First-principles data

Formula; Space group; System; expt.; Theory; Remark; Cell volume per atom [Å3/atom]
Ga2N3Y; P21/m; -; -; PBEsol; -; 12.8
AuHO; Aem2; -; -; r2SCAN+D3(BJ); -; 12.3
Ba2NbO6Sc; P4/mmm; -; -; PBE; -; 14.3
AsC2ClMn4; P-6m2; -; -; r²SCAN; -; 12.2
rock-salt TiN; Fm-3m; +0.8% uniaxial strain along [111]; unstrained TiN (Fm-3m): volume 9.49 Å³/atom (diffraction); LDA; -; 9.2
Pd3Pt5Si8; Pm; -; -; PBEsol; -; 14.8
dhcp Al; P63/mmc; -; Al (Fm-3m): volume 16.41 Å³/atom (diffraction); PET-OMat-S (machine-learned potential); -; 16.4
Ba2CoHgO4; P4/mmm; -; -; PBEsol; -; 17.4
Au2In3Pd; P3m1; -; -; PBEsol; -; 21.0
NbO5Ta; C2/m; at a pressure of 6 GPa; -; CHGNet 0.3.0 (machine-learned potential); -; 13.9
hexagonal close-packed ruthenium; -; biaxial ε∥ = +0.5%, (0001) plane; unstrained Ru (P63/mmc): volume 13.55 Å³/atom (diffraction); PET-OMat-S (machine-learned potential); -; 13.9
Co3NiSi8; Cmmm; biaxial ε∥ = +2%, (010) plane; -; PBE; -; 13.1
In3Sr; P63/mmc; -; -; PBE+D3; -; 28.7
ordered NiSi0.25Ge0.75; Pmn21; uniaxial strain ε = +1.5% along [001]; -; PET-OMat-S (machine-learned potential); -; 13.3
Al2InN3; Cmc21; biaxial ε∥ = -1%, (001) plane; -; PBE; -; 12.0
HfPtSe2Te2; P3m1; -; -; r2SCAN+rVV10; -; 26.2
WAl3; I4/mmm; -; -; PBEsol; -; 14.9
AlGa2N3; I-4m2; -; -; PBEsol; -; 11.1
CoNiSi4; P4/mmm; uniaxial strain ε = -1.6% along [100]; -; PET-OMAD-S (machine-learned potential); -; 12.6
Ge2MgO7Sn; C2; -; -; vdW-DF-C09; -; 12.5
anhydrite (calcium sulfate); -; biaxial ε∥ = -0.8%, (001) plane; unstrained CaSO4 (Cmcm): volume 12.72 Å³/atom (diffraction); r²SCAN; -; 12.5
ScSi2V; Pmc21; -; -; PET-MAD-S 1.6 (machine-learned potential); -; 15.3
CaS3; Pmm2; at 1 GPa; -; PBE; doubtful: the k-mesh, or the interpolation on it, may be too coarse; 21.7
Cu2GaInO4; C2/m; -; -; r²SCAN; -; 12.3